First-principles data

The (021) surface of SrW2O6 in C2/m (ending in O over O and W, from the bulk band edges) was studied in r2SCAN+U, where its electron affinity equals 3.15 eV. Within DFT-HSE06, the (110) surface of CsCl-type CsI in Pm-3m (ending in CsI over CsI, from the bulk band edges) is found to have an electron affinity of 0.84 eV. Experimentally, CsI (Pm-3m) has an electron affinity of 0.1 eV. The (110) surface plane of BaVOF4 in Fdd2 (OF-terminated, with F beneath, from the bulk band edges) was studied in r2SCAN+U, where its electron affinity equals 3.93 eV. Within DFT-HSE06, the (001) surface plane of double perovskite strontium yttrium niobate (O-terminated, with 2 Sr beneath, from the bulk band edges) is found to have an electron affinity of 0.32 eV. The (02-21) surface plane of CPO-27-Cu (C8H2Cu2O6) (O-terminated, with 2 O (out of HCO2), HC (out of HCO2) and Cu beneath, from the bulk band edges) was studied in DFT-HSE06, where its electron affinity equals 4.44 eV. The (110) surface plane of sinoite (disilicon dinitride oxide) (SiN-terminated, with O beneath, from the bulk band edges) was studied in DFT-HSE06, where its electron affinity equals 1.16 eV. The (010) surface plane of Ba2InAlSe5 in Cmc21 (In-terminated, with Se beneath, from the bulk band edges) was studied in r2SCAN+rVV10, where its electron affinity equals 4.32 eV. The (100) surface plane of B1 calcium monotelluride (CaTe-terminated, with CaTe beneath, from the bulk band edges) was studied in DFT-HSE06, where its electron affinity equals 2.72 eV. Experiment gives CaTe (Fm-3m) an electron affinity of 3.53 eV (temperature dependence of conductivity and thermionic emission). The (001) surface plane of Ba2ZrF8 in Pnma (F-terminated, with 2 F beneath, from the bulk band edges) was studied in DFT-HSE06, where its electron affinity equals 0.87 eV. Within DFT-r2SCAN, the (11-2) surface plane of Cu2MgSiSeS3 in Cm (Se-terminated, with Si beneath, from the bulk band edges) is found to have an electron affinity of 3.61 eV. Within DFT-r2SCAN, the (010) surface plane of Ba3Sc(CO3)F7 in Cmcm (terminated by half a layer of F, with C beneath, from the bulk band edges) is found to have an electron affinity of 2.36 eV. The (01-15) surface plane of BaNi2V2O8 (barium nickel vanadate) in R-3 (O-terminated, with 2 O beneath, from the bulk band edges) was studied in r2SCAN+U, where its electron affinity equals 4.22 eV.